| crystal | symmetry | case | theory | remark | result | experiment |
|---|---|---|---|---|---|---|
| AlGa₅N₂As₄ | P3m1 | - | PBEsol | - | lattice parameter a 3.746 Å; unit-cell edge length c 18.48 Å | - |
| Ni₄PdSc | F-43m | neutral Pd_Ni center, cell size N_atoms = 24 | TM | - | near-Fermi-level density of states (DOS, window half-width ≈ 0.4 eV) 1.186 states/eV per atom | - |
| WSi₄C₅ | R3m | P_C center (site 1 of 5), 6.67% P doping | PBEsol | - | near-Fermi-level density of states (DOS, window half-width ≈ 0.4 eV) 0.233 states/eV per atom | - |
| SrRh6SiAs3 | P-6m2 | neutral As interstitial, 33-atom cell, from the pure elements | HSE06 | doubtful: it includes the strain energy of another functional's geometry | energy of formation 4.1 eV | - |
| Ga₂V₃(100) surface | P4/mbm | 9.8 Å thin film | r²SCAN+SOC | - | near-Fermi-level density of states (DOS, window half-width ≈ 0.2 eV) 0.820 states/eV per atom | - |
| fcc Pt(311) surface | - | 5.9 Å thin film | PBEsol | - | surface formation energy 2.2 J m-2 | Pt (Fm-3m): mean surface energy 2.49 J/m² (by extrapolating the liquid's surface tension to 0 K) |
| Ti₃Si₂ | P4/mbm | - | r2SCAN | - | E_form -0.8 eV/atom | - |
| InBi₂Se₄I | C2/m | neutral Iᵢ center, cell size N_atoms = 24 | HSE06 | - | theoretical largest gap near E_F 1.281 eV; theoretical highest occupied to lowest unoccupied eigenvalue gap 0.000 eV | - |
| RhGeTe(001) surface | Pbca | 11.5 Å thin film | PBEsol | - | VBM depth below vacuum 5.1 eV | - |
| Ir₄P₅N₃ | P1 | - | HSE06 | - | average nearest-neighbor distance for phosphorus atoms 1.838 Å | - |
| Co₇Fe₃ | P-6m2 | - | PBEsol | doubtful | near-Fermi-level density of states (DOS, window half-width ≈ 0.4 eV) 1.405 states/eV per atom; spin polarisation in the vicinity of the Fermi level -7.43 %; highest spin magnetic moment among all atomic sites 1.618 μ_B | - |
| Zn₅Ag₄Pd | P4/mmm | - | PBEsol | without LO-TO splitting | highest Γ-point phonon frequency 180 cm^-1 | - |
| Zn₄Mg₄TeSSe₆ | Cm | - | SevenNet-0 (machine-learned potential) | - | G_H 18.42 GPa; Young's modulus (Voigt–Reuss–Hill average) 49.16 GPa; max. Γ phonon freq. (computed cell) 306.8 cm^-1; E_mix (ref. Mg₂Zn₂SSe₃ and Mg₂Zn₂TeSe₃, both R3m) 0.090 meV/atom; Voigt-Reuss-Hill Poisson ratio ν_VRH 0.335; longitudinal wave speed c_L in a polycrystal 4.285 km/s | - |
| BaMg2Si2 | I4/mmm | (100) surface, 6.9 Å film | MVS | - | theoretical band gap 0.0 eV | - |
| RhSrO₆At | P312 | neutral Hᵢ center, cell size N_atoms = 27 | HSE06 | doubtful | theoretical largest gap near E_F 1.254 eV | - |
| ZnTlCl₃ | C2/m | neutral V_Zn center, 30 atoms per supercell, pure elements as reference | LDA | doubtful: it includes the strain energy of another functional's geometry | energy of formation 4.7 eV | - |
| MoFe₂(10-10) surface | P6₃/mmc | 4.0 Å thin film | PBEsol | - | magnetic moment per atom 1.2 μB per atom | - |
| Ti5Te | Cmmm | neutral O interstitial, 36-atom cell | r²SCAN+rVV10 | - | near-Fermi-level density of states (DOS, window half-width ≈ 0.4 eV) 1.088 states/eV per atom | - |
| Th₂S₂SeH₂ | R-3m | nanosheet, 2L | TASK | - | theoretical band gap 3.6 eV | - |
| Pt₃S₂Se₂Te₂ | P3m1 | P_S center (site 2 of 2), 1 in every 8 substituted | HSE06+D3(BJ) | - | near-Fermi-level density of states (DOS, window half-width ≈ 0.4 eV) 0.146 states/eV per atom | - |
| Mg8Ag6Sn | R-3 | (10-11) surface, 12.8 Å film | PBEsol | - | near-Fermi-level density of states (DOS, window half-width ≈ 0.2 eV) 0.409 states/eV per atom | - |
| AgInTe2 | I-42d | Hf substituting for In, 1 in 8 | LDA | doubtful: it includes the strain energy of another functional's geometry | substitution energy 0.4 eV | - |
| Zn₂HgSe₂Te | P3m1 | neutral V_Te center, 24 atoms per supercell, pure elements as reference | r2SCAN | - | energy of formation 1.7 eV | - |
| Hf6ZnSn2 | P-62m | - | HISS | - | near-Fermi-level density of states (DOS, window half-width ≈ 0.2 eV) 0.542 states/eV per atom | - |